DFT results

| crystal | space group | theory | remark | result | measured |
|---|---|---|---|---|---|
| monoclinic F5Na4O2 | C2/m, monoclinic | DFT-HSE06 | - | computed smallest direct band-gap energy E_g,dir 2.10 eV | - |
| monoclinic CoMnO4 | C2/c, monoclinic | r2SCAN+U | - | computed smallest direct band-gap energy E_g,dir 1.69 eV | - |
| orthorhombic AgI3Rb2 | Pnma, orthorhombic | DFT-HSE06 | - | computed smallest direct band-gap energy E_g,dir 3.75 eV; computed E_gap with SO coupling 3.47 eV; computed minimum vertical band gap in the presence of SOC 3.47 eV | - |
| monoclinic CsF6KRu | Cm, monoclinic | DFT-r2SCAN | - | computed smallest direct band-gap energy E_g,dir 0.70 eV | - |
| monoclinic Be2O7V2 | C2/c, monoclinic | DFT-HSE06 | - | computed smallest direct band-gap energy E_g,dir 4.44 eV; computed E_gap with SO coupling 4.39 eV | - |
| Ba3ErNp2O9 | Cm | DFT-r2SCAN | 4f levels left out | computed smallest direct band-gap energy E_g,dir 0.81 eV | - |
| CsRb2Pa3S8 | Cm | DFT-HSE06 | - | computed smallest direct band-gap energy E_g,dir 0.83 eV | - |
| triclinic Li8Na2O44U11W2 | P-1, triclinic | DFT-r2SCAN | - | computed smallest direct band-gap energy E_g,dir 1.64 eV; computed E_gap with SO coupling 1.29 eV | - |
| tetragonal BaBr4Co | I41/amd, tetragonal | DFT-HSE06 | - | computed smallest direct band-gap energy E_g,dir 4.36 eV | - |
| trigonal Cs3H9Mg2Sr | P-3m1, trigonal | DFT-r2SCAN | - | computed smallest direct band-gap energy E_g,dir 3.57 eV | - |
| rhombohedral BiRbS2 | R3m, rhombohedral | DFT-HSE06 | - | computed smallest direct band-gap energy E_g,dir 2.37 eV; computed E_gap with SO coupling 1.50 eV; computed minimum vertical band gap in the presence of SOC 1.84 eV | BiRbS2 (R-3m): band gap = 1.36 eV (300 K, thermal gap) |
| monoclinic Br5MnPbTl | C2/c, monoclinic | DFT-HSE06 | - | computed smallest direct band-gap energy E_g,dir 4.17 eV; computed E_gap with SO coupling 3.48 eV | - |
| monoclinic CeK3Te6U2 | C2/m, monoclinic | DFT-HSE06 | - | computed smallest direct band-gap energy E_g,dir 1.33 eV | - |
| tetragonal H4KNa3 | I4/mmm, tetragonal | DFT-HSE06 | - | computed smallest direct band-gap energy E_g,dir 4.53 eV; computed E_gap with SO coupling 4.03 eV | - |
| rhombohedral I8Sn3Sr | R-3m, rhombohedral | r2SCAN+rVV10 | - | computed smallest direct band-gap energy E_g,dir 2.36 eV; computed E_gap with SO coupling 2.15 eV | - |
| RbMnAsCl6 | P312 | DFT-HSE06 | - | computed smallest direct band-gap energy E_g,dir 4.48 eV | - |